RhCo5Al6 in P4/mmm, In substituting for Al (site 1 of 3), 1 in 24; PBEsol; density of states N(E) averaged over approximately EF ± 0.4 eV: 0.483 states/eV per atom
Ge8S3Se4Te in Pm, neutral Se-on-S antisite (site 3 of 3), 32-atom cell; HSE06; computed width of the largest electronic gap close to EF: 1.294 eV; computed energy gap between occupied and unoccupied states: 1.294 eV
tetragonal copper mercury tin sulfide (Cu2HgSnS4) in I-42m, substitutional As on the Cu site, 1 in 8; HSE06; computed width of the largest electronic gap close to EF: 0.897 eV; computed energy gap between occupied and unoccupied states: 0.897 eV; vs experiment: undoped Cu2HgSnS4 (I-42m): band gap 0.9 eV (powder, diffuse reflectance)
Ag3Au5Sn8 in C2/m; PBEsol; computed band gap: 0.00 eV
orthorhombic nickel gallium germanide (Ni2GaGe2) in Pmmn; PBEsol; ΘD (elastic): 333.4 K
tetragonal zirconium nickel germanide (Zr4NiGe) in I422, neutral vacant Ge site, 24-atom cell; r2SCAN; average outward displacement of the defect's nearest neighbors: -0.033 Å; max. displacement of host atoms: 0.143 Å
orthorhombic intermetallic Ti8InPbSn2 in Imm2; LDA; computed band gap: 0.00 eV
SrIrZn2 in P63/mmc; PBEsol; mean atomic volume: 21.0 Å3/atom
D019 SnTi3, substitutional Al on the Sn site, 1 in 6; PBEsol; substitution energy E_sub: 0.31 eV
hexagonal intermetallic Mg3La3Au2In (10-10) surface in P-62m, 13.1 Å film; r2SCAN; computed band gap: 0.00 eV
trigonal lithium tungsten fluoride (Li2WF6) in P-31m, neutral H at an interstitial site, 27-atom cell; OFR2 (remark: doubtful: the average over energy may be far from the value at the Fermi level itself, and can even change the other way); density of states N(E) averaged over approximately EF ± 0.4 eV: 0.855 states/eV per atom
tetragonal intermetallic YFeIn5 in P4/mmm, neutral B at an interstitial site, 28-atom cell, from the pure elements; BEEF-vdW (remark: doubtful: it includes the strain energy of another functional's geometry); formation enthalpy: 1.99 eV
tetragonal yttrium manganese palladium silicide (YMnPdSi2) in I-4m2; optPBE-vdW (remark: doubtful: it includes the strain energy of another functional's geometry); ΔHf: -0.69 eV atom⁻¹
cristobalite-type GeO2 in P41212; DD-RSH-CAM; computed width of the largest electronic gap close to EF: 8.371 eV; computed energy gap between occupied and unoccupied states: 8.371 eV; vs experiment: GeO2 (rutile, P42/mnm): band gap 4.68 eV
NbMoSe2Te2 in Cm; r2SCAN+D3(BJ); avg. interlayer spacing: 6.555 Å
trigonal intermetallic Au7Ag2 (10-10) surface in P-31m, 8.6 Å film; r2SCAN+D4+SOC; work function: 4.69 eV